Compound, Symmetry, Functional, V/N [Å3/atom], experiment
NiFeTi2, P4/mmm, r²SCAN, 13, -
AmCr4La3O12, Pm, r2SCAN+U, 12, -
Ga6Mn2Ti3, Pmmn, r²SCAN, 15, -
Co5CaGe3, Cmcm, r²SCAN, 15, -
YDySm2N4, P2/m, r²SCAN, 15, -
Sc3YTe2, C2/m, r2SCAN+rVV10, 26, -
PuTl3F7, Cm, r2SCAN+U, 20, -
In2CdBr4, Pbam, r2SCAN+rVV10, 32, -
La5MgGa4, P4/mmm, r²SCAN, 28, -
ReK2Cl4F2, I4/mmm, r2SCAN+rVV10, 23, -
PaKOS2, P4/mmm, r²SCAN, 24, -
Al7La12Si, I4/mcm, r²SCAN, 30, -
KPt2Te3, R-3m, r2SCAN+rVV10, 29, -
LaCoSn, C2/m, r²SCAN, 23, -
ThCdI6, P-31m, r2SCAN+rVV10, 43, -
CdK3Cs3Cl8, R-3m, r2SCAN+rVV10, 36, -
ZrHfSrBaO6, P21, r²SCAN, 14, -
InTlNaCl6, P-31c, r2SCAN+rVV10, 27, -
RhNi2Ba, R-3m, r²SCAN, 21, -
Sn2Ag2La, P4/nmm, r²SCAN, 25, -
C20H12B2Br2, P21/c, r2SCAN+rVV10, 11, "volume = 11.03 Å³/atom (123 K, diffraction)"
HfSi, Cmcm, r²SCAN, 17, HfSi (Pnma): volume = 16.97 Å³/atom (diffraction)
Tl2HF3, Immm, r2SCAN+rVV10, 18, -
cubic perovskite CaCsH3, -, r²SCAN, 20, -